Formula, Symmetry, System, lab value, Method, Remark, Theoretical bandgap [eV]
monoclinic Nb8Ni3Pt, C2/m, -, -, HSE06, -, 0.00
GdF3, P63/mmc, -, GdF3 (Pnma): band gap 11.0 eV (film), PBEsol+U+D3(BJ)-ATM, -, 7.01
orthorhombic Cu3In2Sb, Amm2, -, -, r2SCAN, -, 0.00
WC-type NbN, -, +1.5% shear deformation between [0001] and [11-20], "unstrained NbN (phase not stated): band gap 0 eV (a metal, no gap)", HSE06, -, 0.00
trigonal Hf2SnSe3Te3, P3m1, -, -, HSE06+D3(BJ), -, 0.00
defect chalcopyrite HgGa2S4, -, -, band gap 2.84 eV, GLLB-SC, -, 2.92
spinel ZnGa2O4, Fd-3m, -, -, vdW-DF3-opt1, -, 2.42
trigonal Ge4S5Te3, P3m1, -, -, MGGAC, -, 0.00
tetragonal Ta5Ga3, I4/mcm, "+1.6% (110) biaxial strain, out-of-plane dimension fixed", -, GAM, -, 0.00
C18H10F2N2, P21/c, -, -, SCAN, -, 2.29
orthorhombic NbWPtCu, Pmm2, -, -, HSEsol, -, 0.00
orthorhombic MnNi5Ga6, Immm, "biaxial ε∥ = -1%, (001) plane", -, HSE06, not the ground state; doubtful: it relaxed to a cell whose proportions differ from the given one's by over 8%, 0.00
C2N2, Pbca, +1% biaxial strain in the (001) plane, -, evGW@r2SCAN, -, 10.04
monoclinic Rh3ReAs4, Pm, "biaxial ε∥ = +2%, (001) plane", -, AM05, -, 0.00
GeH4, P212121, -, -, RS-DDH, -, 8.75
BaBi2HfO6, R3, -, -, HSE06, -, 4.09